{"formula": "SmCo8NiGa2", "sg": "#141", "xc": "DFT (PBE)", "lattice constant a [Å]": 9.823, "lattice constant c [Å]": 6.452}
{"formula": "TiSiO4", "sg": "P2", "xc": "MACE-MPA-0 (machine-learned potential)", "volume [Å³ per atom]": 17}
{"formula": "SnSi5Ge6", "sg": "#6", "case": "under uniaxial strain of -0.8% in the [100] direction", "xc": "GLLB-SC", "mean electron effective mass [electron masses]": 0.27}
{"formula": "Ba2ZrSnO6", "sg": "#123", "xc": "rigid-ion Morse (force field)", "remark": "without LO-TO splitting", "highest zone-center phonon frequency [cm⁻¹]": 839}
{"formula": "Li2RhScO4", "sg": "P-3m1", "case": "at 2.5 GPa", "xc": "DFT (PBEsol)", "lattice constant a [Å]": 3.145, "lattice constant c [Å]": 11.00, "density [g/cm³]": 3.978, "mean distance to the nearest neighbour [Å]": 1.832, "shortest distance from O to its first shell of neighbours [Å]": 1.750, "longest distance from O to its first shell of neighbours [Å]": 1.754}
{"formula": "LiNiInF6", "sg": "P-31c", "xc": "PBE+U", "net magnetic moment [μB per atom]": 0.2}
{"formula": "Ge5Sn7", "sg": "#156", "xc": "DFT (PBE)", "bulk modulus [GPa]": 43}
{"formula": "RbGaOSe", "sg": "#25", "xc": "MACE-MPA-0 (machine-learned potential)", "volume [Å³ per atom]": 24}
{"formula": "ordered Ba0.5Ca0.5HfO3", "sg": "#123", "case": "under an applied pressure of 6 GPa", "xc": "HSE06@PBE", "calculated band gap [eV]": 5.5}
{"formula": "Sr3O2Se", "sg": "I4/mmm", "xc": "HSE06@PBE", "calculated band gap [eV]": 3.4}
{"formula": "ScTaO4", "sg": "#115", "xc": "r2SCAN meta-GGA", "remark": "doubtful: it includes the strain energy of another functional's geometry", "formation energy [eV per atom]": -3.3}
{"formula": "Ag2SnCl6", "sg": "#128", "xc": "DFT (PBE)", "volume [Å³ per atom]": 30}
{"formula": "YNbO4", "sg": "#115", "xc": "DFT (PBE)", "remark": "doubtful", "mean electron effective mass [electron masses]": 0.63}
{"formula": "gamma-Si3N4", "sg": "Fd-3m", "xc": "DFT (PBE)", "volume [Å³ per atom]": 8, "observed": "Si3N4 (P63/m): volume 10.39 Å³/atom (150 K, diffraction)"}
{"formula": "cubic K3Bi", "case": "uniaxially strained by +2% along [110], zero transverse strain", "xc": "PBE0", "calculated smallest direct gap [eV]": 1.291}
{"formula": "ReO3-type WO3", "case": "+1.5% biaxial strain parallel to (110), zero out-of-plane strain", "xc": "DFT (PBE)", "remark": "doubtful", "mean electron effective mass [electron masses]": 0.24, "observed": "unstrained WO3 (P21/c): electron mass 0.9 m_e (298 K, approximate value)"}
{"formula": "TiMoSi4", "sg": "#38", "case": "(001)-plane biaxial strain: +1%", "xc": "DFT (PBE)", "volume [Å³ per atom]": 14}
{"formula": "TiTaN2O", "sg": "#69", "xc": "SCAN", "density of states within about 0.2 eV of the Fermi level [states/eV per atom]": 0.231, "spin polarisation near the Fermi level [%]": 97.43, "largest spin moment on one atom [μB]": 0.910}
{"formula": "K5Sr2P3", "sg": "#69", "xc": "DFT (PBE)", "formation energy [eV per atom]": -0.5}
{"formula": "Rb2Zn3GeAs4", "sg": "#21", "xc": "MS2", "remark": "doubtful", "density of states within about 0.2 eV of the Fermi level [states/eV per atom]": 0.097}
{"formula": "Co3PdSi4", "sg": "R3", "xc": "DFT (PBE)", "volume [Å³ per atom]": 12}
{"formula": "Ni7Hg5B3", "sg": "#51", "xc": "DFT (PBE)", "formation energy [eV per atom]": 0.1}
{"formula": "ZrNi2", "sg": "#227", "case": "under an applied pressure of 3 GPa", "xc": "PET-OMat-S (machine-learned potential)", "volume [Å³ per atom]": 14, "observed": "ZrNi2 (Fd-3m) at ambient pressure: volume 13.78 Å³/atom (diffraction)"}
{"formula": "Cd3Se2Te", "sg": "#156", "case": "(0001)-plane biaxial strain: +3%", "xc": "DFT (PBEsol)", "remark": "doubtful: the gap is so narrow that the bands may be inverted", "mean electron effective mass [electron masses]": 0.05}